{"formula": "Ge2Sn", "sg": "P-3m1, no. 164", "case": "neutral V_{Ge} (next to 4 Ge), 24-atom host supercell, Sn-rich regime", "xc": "PET-MAD-S 1.6 (machine-learned potential)", "formation energy [eV]": 2.4}
{"formula": "hexagonal gallium(II) sulfide", "experiment": "volume 21.57 Å³/atom (diffraction)", "xc": "revPBE+D3(BJ)", "volume [Å³ per atom]": 21}
{"formula": "defect chalcopyrite zinc aluminum selenide", "case": "neutral V_{Al} (site 1 of 2), 35-site supercell", "experiment": "ZnAl2Se4 (I-4): band gap 3.52 eV (at 13 K, by optical spectroscopy, on a single crystal)", "xc": "PBE0@PBE", "calculated widest gap near the Fermi level [eV]": 2.168, "calculated gap between filled and empty levels [eV]": 1.174, "net spin moment of the cell [μB]": 3, "largest spin moment on one atom [μB]": 0.238}
{"formula": "RuMnO4", "sg": "Cmmm", "xc": "DFT-PBE", "remark": "doubtful", "volume [Å³ per atom]": 10}
{"formula": "HfSnSe4", "sg": "P-3m1", "case": "neutral H interstitial, 24-atom cell, from the pure elements", "xc": "DFT-PBE", "remark": "doubtful: it includes the strain energy of another functional's geometry", "formation energy [eV]": 0.8}
{"formula": "Ti2TaNi2PdGe3", "sg": "Amm2", "xc": "DFT (LDA)", "remark": "doubtful: it includes the strain energy of another functional's geometry", "energy of mixing from Ti2TaPd3Ge3 and Ti2TaNi3Ge3 in the Amm2 structure [meV/atom]": 3.441}
{"formula": "TlAuSe2(100)", "sg": "I-4m2, no. 119", "case": "d_slab = 9.2 Å", "xc": "DFT (r2SCAN)", "mean distance to the nearest neighbour [Å]": 2.646, "distance between the film's outermost nuclei [Å]": 9.227, "shortest distance between two atoms [Å]": 2.342}
{"formula": "rhombohedral LaAlO3", "sg": "R-3c", "case": "Ge substituting for Al, 1 in 8", "xc": "DFT-PBE", "remark": "doubtful: it includes the strain energy of another functional's geometry", "substitution energy [eV]": 6.9}
{"formula": "Mn2LaSi2", "sg": "I4/mmm, no. 139", "case": "Ga_{Si}, site fraction 1/10", "xc": "DFT-PBE", "lattice constant a [Å]": 4.026, "lattice constant c [Å]": 10.68, "mean distance from the doped site to its 4 nearest neighbours [Å]": 2.472, "change in volume per atom [%]": 1.102}
{"formula": "NbTaAsP(010)", "sg": "Imm2, no. 44", "case": "d_slab = 5.2 Å", "xc": "DFT-PBE", "density of states within about 0.2 eV of the Fermi level [states/eV per atom]": 0.990}
{"formula": "corundum-type gallium oxide(0001)", "case": "d_slab = 9.0 Å", "experiment": "bulk Ga2O3 (corundum, R-3c): smallest direct gap 5.32 eV", "xc": "DFT-PBEsol", "calculated smallest direct gap [eV]": 2.958}
{"formula": "AlSc2Y3N6", "sg": "P3m1, no. 156", "case": "neutral V_{N} (site 1 of 6), 36-site supercell", "xc": "DFT (r2SCAN)", "calculated widest gap near the Fermi level [eV]": 0.810, "calculated gap between filled and empty levels [eV]": 0.000}
{"formula": "PdPtSe2S2", "sg": "P-1, no. 2", "case": "neutral Pd_{Pt} (site 2 of 2), supercell size: 24 atoms, reference: pure elements", "xc": "rev-vdW-DF2", "formation energy [eV]": 0.0}
{"formula": "ZrHf2C3(10-10)", "sg": "P-3m1, no. 164", "case": "d_slab = 5.7 Å", "xc": "DFT-PBE", "work function [eV]": 4.0}
{"formula": "CoPt3Ni2", "sg": "P4/mmm", "case": "(110) surface, 7.5 Å film", "xc": "DFT-PBEsol", "mean distance to the nearest neighbour [Å]": 2.540, "distance between the film's outermost nuclei [Å]": 5.625, "shortest distance between two atoms [Å]": 2.514}
{"formula": "LaYNb2O8", "sg": "C2", "xc": "MACE-MPA-0 (machine-learned potential)", "volume [Å³ per atom]": 14}